compound; symmetry; case; method; remark; result; experimental value
BaRhPd4As3; #63; element: As; r²SCAN; -; "principal EFG component V_zz at As 8.82 10²¹ V/m²; As quadrupolar asymmetry parameter η_Q 0.03; ⁷⁵As quadrupole coupling constant 66.3 MHz; zero-field NQR frequency ν_NQR of ⁷⁵As 33.2 MHz"; -
Sc2Zr3Sb4; #193; -; r²SCAN; -; net magnetization 0.05 μB per atom; -
Ba(IO3)2·H2O; #15; -; r²SCAN; -; mean atomic volume 15.0 Å³ per atom; volume 14.91 Å³/atom (diffraction)
LiGdCuI5; #2; -; r²SCAN; -; formation enthalpy -1.18 eV/atom; -
Rb2LiGaF6; #166; -; PBE; -; mean atomic volume 14.9 Å³ per atom; volume 14.17 Å³/atom (diffraction)
Rb4YCr2F12; #109; -; r²SCAN+U; -; "D_calc 3.99 g/cm³; energy relative to competing phases 69 meV per atom"; -
CuTeSeBr; #19; -; r²SCAN+rVV10; -; "D_calc 5.21 g/cm³; energy relative to competing phases 23 meV per atom; cohesive energy of the solid 2.94 eV/atom"; -
Cs2TlCuF6; #225; -; r²SCAN; -; calculated minimum direct energy gap 0.78 eV; -
CsTmCdTe3; Cmcm; -; PBE; 4f moments left out; net magnetization 0.00 μB per atom; -
vanadium monoxide; #189; -; HSE06; -; calculated energy gap 1.50 eV; -
MgMnAl2O6; R3; -; r²SCAN+U; -; calculated energy gap 2.41 eV; -
EuIrGa; #62; -; r²SCAN; -; net magnetization 2.31 μB per atom; -
Rb2CaTa2O7; #139; -; r²SCAN+rVV10; -; mean atomic volume 14.6 Å³ per atom; -
Ti5Te3; #193; -; PBE; -; mean atomic volume 19.2 Å³ per atom; -
ordered Hg0.5Zn0.5Te; #115; -; r²SCAN; -; "D_calc 6.80 g/cm³; energy relative to competing phases 13 meV per atom; cohesive energy of the solid 1.99 eV/atom"; -
Os2VAl; #123; -; r²SCAN; -; net magnetization 0.00 μB per atom; -
CaNi2PtO6; #5; -; r²SCAN; -; "D_calc 6.01 g/cm³; cohesive energy of the solid 4.83 eV/atom"; -
SrY2Sc2O7; #139; -; r²SCAN; -; mean atomic volume 13.5 Å³ per atom; -
hydrogen peroxide; #92; -; r²SCAN+rVV10; -; "D_calc 1.94 g/cm³; energy relative to competing phases 257 meV per atom; cohesive energy of the solid 3.15 eV/atom"; density 1.6434 g/cm³ (solid, 268.7 K), cohesive energy 2.9044 eV per atom (tetragonal, 0 K)
U3N4S; #166; -; r²SCAN; -; calculated energy gap 0.00 eV; -
ferrous carbonate; #15; -; r²SCAN+U; -; "maximum altermagnetic spin splitting 0.11 eV; average altermagnetic (AM) splitting of opposite-spin bands 0.025 eV; energy by which the lowest altermagnetic ordering is favored over its best non-AM competitor 1.9 meV per magnetic atom"; -
LiMn15O32; Fmmm; -; r²SCAN+U; the magnetic order is undecided; net magnetization 0.25 μB per atom; -
NaAlSn5; P1; -; PBE; -; net magnetization 0.00 μB per atom; -
Mn5FeAl2; Amm2; -; r²SCAN+rVV10; -; formation enthalpy -0.14 eV/atom; -
Ca(NH2)2; I41/amd; -; DD-RSH-CAM; -; calculated energy gap 6.20 eV; -
potassium plumbate; #36; -; HSE06+D3; -; mean atomic volume 17.7 Å³ per atom; K2PbO3 (P63/mcm): volume 15.87 Å³/atom (diffraction)
SrP2N4; C2; -; r²SCAN; -; net magnetization 0.00 μB per atom; -
NaH2P3O6F6; C2/c; -; evGW0; -; calculated energy gap 11.10 eV; -
CsAgO; #139; -; HSE06; -; calculated energy gap 2.74 eV; -
Y3Mg3Ga2Si; #189; -; r²SCAN; -; mean atomic volume 22.3 Å³ per atom; -
YRh2Si2; #139; -; r²SCAN; -; "D_calc 7.17 g/cm³; energy relative to competing phases -101 meV per atom; cohesive energy of the solid 6.06 eV/atom; N(E_F) 0.45 per eV per atom"; -
Li5Co2MnO8; #12; -; r²SCAN+U; -; "maximum magnetic moment on an individual atom 2.61 μ_B; magnetization 0.00 T; energetic preference for ferromagnetism over the lowest-lying alternative ordering -3 meV per magnetic atom"; -